crystal; space group; system; measured; method; remark; result
monoclinic NbTe2; C2/m; -; volume = 26.20 Å³/atom (diffraction); SCAN+rVV10; -; volume 26 Å³/atom
BaCaF4; I41/amd; -; -; r2SCAN; -; electron effective mass 0.53 m_e
Zr2VAl3; R-3m; -1.2% uniaxial strain along [0001]; -; HSE06; -; magnetic moment 0.3 μB/atom
RuAl7; P4/mmm; -; -; PET-OMAD-S (machine-learned potential); without LO-TO splitting; highest zone-center phonon 352 cm-1
Ge3C; P-4m2; -; -; r2SCAN; -; volume 17 Å³/atom
La2ZnGa3Al4; P-4m2; -; -; vdW-DF3-opt1; -; volume 20 Å³/atom
Ba4NaCuO6; C2/m; -; -; PBEsol; -; bulk modulus 77 GPa
BaAuO2; P63/mmc; +3.38% shear strain between [0001] and [11-20]; -; r2SCAN; -; "density of states within about 0.2 eV of the Fermi level 1.558 states/eV per atom; energy relative to the unstrained cell 0.449 meV/atom; shear stress 0.180 GPa"
Hf2SiB6; P6/mmm; -; -; HSE06; -; "elastic constant C33 331.9 GPa; elastic constant C44 187.9 GPa; Poisson's ratio (Hill average) 0.167; longitudinal speed of sound in a polycrystal 7.061 km/s; transverse speed of sound in a polycrystal 4.465 km/s; elastic Debye temperature 686.0 K"
MgTiIrGa; F-43m; -; -; PBEsol; doubtful; static dielectric constant 37
Cu2In2STeSe2; C2; -; -; HISS+SOC; -; volume 25 Å³/atom
LaSc2AlN4; Pmmm; on the lattice of YSc2AlN4; -; r2SCAN; -; lowest optical phonon at the zone centre (negative if imaginary) -471.4 cm⁻¹
PbNb2O6; C2/m; -; -; MGGAC; -; electron effective mass 1.03 m_e
Sc2RuIn; P4/mmm; at 1 GPa; -; HSE03; -; lowest optical phonon at the zone centre (negative if imaginary) 117.7 cm⁻¹
fergusonite LaNbO4; C2/c; +2% biaxial strain in the (010) plane; -; r2SCAN; -; "energy relative to the unstrained cell 8.397 meV/atom; mean in-plane stress, positive in tension 4.647 GPa"
Ti3Pb; Cmcm; -; -; r2SCAN; -; formation energy -0.1 eV/atom
SeOF2; Pca21; -; -; G0W0+BSE; -; "binding energy of the lowest direct exciton 1.708 eV; energy of the lowest bright exciton 5.341 eV; refractive index at 589 nm with excitons 1.690"
Mg2HgZn5Se8; P3m1; on the lattice of Mg2HgZn5S8; -; PET-OMat-S+D3(BJ) (machine-learned potential); without LO-TO splitting; highest zone-center phonon 402 cm-1
Ga3BN2P2; P-4m2; -; -; LDA; doubtful: it includes the strain energy of another functional's geometry; formation energy -0.4 eV/atom
Ca2CdZn3Te6; P3m1; -; -; LDA (VWN); -; calculated smallest direct gap 0.890 eV
LuTa2Ge2; I4/mmm; -; -; PBEsol; -; lowest optical phonon at the zone centre (negative if imaginary) 92.05 cm⁻¹
MoCu2Al; P4mm; -; -; LDA (VWN); -; "density of states within about 0.2 eV of the Fermi level 0.398 states/eV per atom; mean Fermi velocity 5.215 10⁵ m/s"
Hf2GaC; R-3m; -; -; mBEEF; -; formation energy -0.8 eV/atom
stannite-type Ag2ZnSnS4; -; -; -; PET-OMAD-S (machine-learned potential); -; lowest optical phonon at the zone centre (negative if imaginary) 50.43 cm⁻¹